crystal, space group, case, theory, remark, result, experiment
monoclinic wolframite-type WCuO4, -, ε_biax = +2% in the (010) plane, DFT (PBEsol), not the ground state, largest spin moment on one atom 0.607 μB; energy relative to the unstrained cell 4.277 meV/atom, unstrained WCuO4 (P-1): ordered moment 0.67 μB (for Cu)
BaAg2GeSSe3, P1, +1% uniaxial strain along [100], HSE06 hybrid DFT, -, lowest optical phonon at the zone centre (negative if imaginary) 30.94 cm⁻¹, -
MoTiP, "Pmmn, orthorhombic", -, MACE-MPA-0 (machine-learned potential), doubtful: it relaxed to a cell whose proportions differ from the given one's by over 8%, lowest optical phonon at the zone centre (negative if imaginary) 131.8 cm⁻¹, -
InCuSSe, "I212121, orthorhombic", -, r2SCAN meta-GGA, -, longest distance from In to its first shell of neighbours 2.596 Å, -
chalcopyrite InLiSe2, -, -, r2SCAN meta-GGA, -, lowest optical phonon at the zone centre (negative if imaginary) 65.16 cm⁻¹; mean lattice thermal conductivity at 300 K 6.864 W/(m K); lattice thermal conductivity across the c axis at 300 K 6.237 W/(m K); lattice thermal conductivity along the c axis at 300 K 8.120 W/(m K); mean lattice thermal conductivity at 300 K with a single isotope of each element 7.031 W/(m K), InLiSe2 (Pna21): thermal conductivity 4.9 W/(m K) (295 K)
IrCsSe2, "P63/mmc, hexagonal", -, r2SCAN meta-GGA, -, volume 25.4 Å³ per atom, -
LuSbI6, "C2, monoclinic", ε_biax = +1% in the (001) plane, HSE06+D3(BJ), -, calculated band gap 2.97 eV, -
Ga2CuAgO4, "P-6m2, hexagonal", -, r2SCAN meta-GGA, without LO-TO splitting, highest zone-center phonon 741 cm⁻¹, -
BaIrSiO6, P312, -, DFT (PBEsol), doubtful, volume 13.7 Å³ per atom, -
Ta4C2SiGe, "P-6m2, hexagonal", -, DFT-LDA, -, volume 13.6 Å³ per atom, -
TaAl5, P4/mmm, -, r2SCAN meta-GGA, -, "resistivity times mean free path, ρλ (along c) 9.177 10⁻¹⁶ Ω m²", -
Zn2AuLaSi, "Imm2, orthorhombic", -, HSE06 hybrid DFT, -, calculated band gap 0.00 eV, -
Ga2Ni4ZrY, "P-6m2, hexagonal", -, vdW-DF3-opt2, -, density of states within about 0.2 eV of the Fermi level 0.671 states/eV per atom, -
Pt2Mo, "Immm, orthorhombic", -, EAM (force field), without LO-TO splitting, highest zone-center phonon 164 cm⁻¹, -
Pt8Zr, "I4/mmm, tetragonal", -, r2SCAN+SOC, -, formation energy -0.51 eV per atom, -
WZnBa2O6, "Fm-3m, cubic", ε_biax = +2.4% in the (110) plane, HSE06 hybrid DFT, -, lowest optical phonon at the zone centre (negative if imaginary) 61.04 cm⁻¹, -
L12 Ru3Nb, -, -, r2SCAN+SOC, -, density of states within about 0.2 eV of the Fermi level 1.052 states/eV per atom, -
CaAl2Te4, P4/nbm, -, DFT (PBEsol), -, calculated smallest direct gap 1.212 eV, -
MoHfZr, "P3m1, trigonal", -, DFT (PBEsol), -, lowest optical phonon at the zone centre (negative if imaginary) 94.28 cm⁻¹; resistivity from phonons at 300 K (in the basal plane) 93.92 μΩ cm; resistivity from phonons at 300 K (along c) 32.14 μΩ cm; electron-phonon coupling constant λ 1.217; electrons' mean free path at 300 K 2.088 nm, -
BiLaNa2Te4, "P2/m, monoclinic", -, r2SCAN meta-GGA, -, electron effective mass 0.26 electron masses, -
AuAgAl2, P4/mmm, -, HSEsol, -, density of states within about 0.2 eV of the Fermi level 0.238 states/eV per atom, -
HgCdPdRb2Cl8, "Cm, monoclinic", -, r2SCAN meta-GGA, doubtful, hole mass (harmonic mean over directions) 4.715 m_e, -
Ga7AlS8, P3m1, -, r2SCAN+D3(BJ), -, formation energy -0.87 eV per atom, -
B3 AlAs, -, ε_biax = +1% in the (111) plane, HSE06 hybrid DFT, -, calculated smallest direct gap 2.668 eV, "unstrained AlAs (F-43m): smallest direct gap 3.02 eV (298 K, at zone centre)"